Simulation summary

RPBE run on gamma-cuprous chloride, uniaxially strained by -2% along [001] finished: volume = 21.4 Å³ per atom [experiment: unstrained CuCl (F-43m): volume = 19.90 Å³/atom (diffraction)]
SevenNet-l3i5 (machine-learned potential) run on GeSi5N8 (I-4), +1.5% uniaxial strain along [110], other dimensions held finished: total energy per atom referenced to zero strain = 3.207 meV/atom, applied uniaxial stress (σ > 0 for tension) = 6.746 GPa
r2SCAN run on marcasite iron disulphide, uniaxially strained by +0.8% along [001] finished: hole effective mass (harmonic mean over directions) = 0.870 m_e, total energy per atom referenced to zero strain = 0.607 meV/atom, applied uniaxial stress (σ > 0 for tension) = 2.188 GPa
LDA run on Au1 Ga1 In2 P4 (Pmm2), -2.4% (100) biaxial strain finished: density of states within about 0.2 eV of the Fermi energy = 0.359 states/eV per atom
r2SCAN run on Cd5 S6 Zn1 (Cm) finished: electron effective mass = 0.16 m_e
PBEsol run on CsNaF2 (P4/mmm) finished: volume = 21.6 Å³ per atom
rev-vdW-DF2 run on Sb2 Se2 Te1, two-dimensional (2D) nanosheet, isotropic in-plane strain of +4.5% finished: total energy per atom referenced to zero strain = 30.15 meV/atom, average in-plane stress (tensile positive) = 3.259 N/m
PBEsol run on zinc-blende Si₀.₅Ge₀.₅ (F4̄3m) finished: VRH shear modulus G = 57.03 GPa, Young's modulus (Voigt–Reuss–Hill average) = 138.5 GPa, single-crystal elastic constant C11 = 137.7 GPa, single-crystal elastic constant C12 = 52.51 GPa, single-crystal elastic constant C44 = 69.33 GPa
PBE run on Ba2 O6 Ti1 W1 (P4/mmm) finished: volume = 13.3 Å³ per atom
PBEsol run on C3 N1 Ti4 (Pm3̄m) finished: density of states within about 0.2 eV of the Fermi energy = 0.219 states/eV per atom
EAM (force field) run on Mg3PdCu8 (P-4m2) finished: volume = 14.7 Å³ per atom
PBE+D3 run on CuAu-I Al₀.₅Ga₀.₅As, +1.5% (110) biaxial strain finished: total energy per atom referenced to zero strain = 3.431 meV/atom, mean in-plane stress σ_∥ (positive = tensile) = 1.545 GPa
GW (G0W0 from PBE) run on wurtzite BeO (P63mc), +3% uniaxial strain along [0001] finished: computed band gap E_g = 9.98 eV [experiment: unstrained BeO (P63mc): band gap = 10.6 eV]
PBE run on Al1 In2 P3 (Imm2) finished: computed direct gap E_g,dir = 1.294 eV
GW (G0W0 from PBE) run on PbSnO3 (P4mm) finished: computed band gap E_g = 2.59 eV [experiment: PbSnO3 (Fd-3m): band gap = 2.8 eV (powder, UV-vis diffuse reflectance)]
r2SCAN run on ScAlO3 (R3c) (remark: doubtful: it includes the strain energy of another functional's geometry) finished: formation enthalpy = -3.58 eV per atom
optB88-vdW run on Al1 Au3 La1 Si1 (P2/m), uniaxially strained by -4.5% along [100] finished: density of states within about 0.2 eV of the Fermi energy = 0.384 states/eV per atom, total energy per atom referenced to zero strain = 15.28 meV/atom, applied uniaxial stress (σ > 0 for tension) = -5.602 GPa
PBEsol run on Mg6 S1 Se5 (R3) finished: volume = 25.5 Å³ per atom
PBE run on chromatite (calcium chromate(VI)), +1.5% (001) biaxial strain finished: electron effective mass = 1.44 m_e
PBEsol run on GaInO3 (C2/m) finished: electron effective mass = 0.18 m_e
LDA run on Mo2 Re1 S5 Se1, two-dimensional (2D) nanosheet, isotropic in-plane strain of -0.8% (remark: doubtful) finished: electron work function = 4.11 eV
MACE-MPA-0 (machine-learned potential) run on La4 O9 Y2 (R3), -0.5% (0001) biaxial strain finished: volume = 15.6 Å³ per atom
LDA run on Ge2PbC3 (P3m1), -1.5% uniaxial strain along [0001] finished: volume = 13.4 Å³ per atom
PBE run on ordered Hf₀.₅Zr₀.₅N (P6̄m2) finished: unit-cell parameter a = 3.171 Å, cell length c = 5.470 Å, D_calc = 10.38 g/cm^3, average distance from each atom to its closest neighbor = 2.279 Å, shortest N–neighbor distance in the first coordination shell = 2.272 Å, longest N–neighbour distance in the first coordination sphere = 2.298 Å
PBEsol run on ordered AlP₀.₅As₀.₅ (R3m), +1.2% (0001) biaxial strain finished: unit-cell parameter a = 3.989 Å, cell length c = 19.19 Å, D_calc = 3.012 g/cm^3, average distance from each atom to its closest neighbor = 2.403 Å, shortest Al–neighbor distance in the first coordination shell = 2.372 Å, longest Al–neighbour distance in the first coordination sphere = 2.459 Å
PW91 run on TiVO4 (I-4m2), +3.6% biaxial strain in the (001) plane finished: net spin moment = 0.17 μB/atom
r2SCAN run on CoPtNi6 (Pmm2) finished: net spin moment = 0.84 μB/atom
PBE+D4 run on Cd6S3Se2Te (Cm), -0.5% uniaxial strain along [001] finished: electron effective mass = 0.09 m_e
PBEsol run on ordered Sn₀.₃Ge₀.₄Si₀.₃ (Cm) finished: density of states within about 0.2 eV of the Fermi energy = 0.074 states/eV per atom
rSCAN run on copper scandium oxide (CuScO₂) (P4/mmm) finished: density of states within about 0.2 eV of the Fermi energy = 0.287 states/eV per atom, average band velocity magnitude at E_F = 5.325 10⁵ m/s
PBEsol run on As1 In1 N1 Sb1 (R3m) finished: D_calc = 5.527 g/cm^3, average distance from each atom to its closest neighbor = 2.365 Å, unit-cell parameter a = 3.647 Å, cell length c = 25.47 Å, mean first-shell distance at the Sb site = 2.622 Å
MACE-MPA-0 (machine-learned potential) run on CaC2-type calcium dioxide finished: frequency of the lowest Γ-point optical mode (negative values denote imaginary frequencies) = 96.20 cm⁻¹